DFT results

| crystal | space group | case | method | cell volume per atom [Å³/atom] | lab value |
|---|---|---|---|---|---|
| trigonal Fe2AlSb (iron aluminum antimonide) | P-3m1 | - | r2SCAN+rVV10 | 16.9 | - |
| triclinic Nb1 O4 Si1 | P1 | - | r2SCAN meta-GGA | 12.3 | - |
| orthorhombic HfRu2Te6 (hafnium ruthenium telluride) | Pnnm | - | r2SCAN+rVV10 | 26.1 | - |
| LiMnAs | P4/nmm | - | r2SCAN+rVV10 | 17.1 | volume 18.72 Å³/atom (diffraction) |
| monoclinic Ag1 Fe1 O4 Se1 | P2_1 | - | r2SCAN+U+rVV10 | 14.1 | - |
| tetragonal Pt2ThO4 (platinum thorium oxide) | I4_1/a | - | r2SCAN meta-GGA | 13.0 | - |
| FeBeSi | I4mm | - | r2SCAN meta-GGA | 9.5 | - |
| tetragonal tricopper silicide (Cu3Si) | I4/mmm | treated as non-magnetic | r2SCAN meta-GGA | 11.6 | - |
| monoclinic Co2Au2Se5 (cobalt gold selenide) | P2/m | - | r2SCAN+rVV10 | 19.9 | - |
| Ho3Co11B4 | P6/mmm | - | r2SCAN meta-GGA | 11.7 | - |
| SrInAlO4 | I4mm | - | r2SCAN meta-GGA | 11.8 | - |
| hexagonal Zn2AuInO4 (zinc gold indium oxide) | P6_3/mmc | - | r2SCAN meta-GGA | 13.2 | - |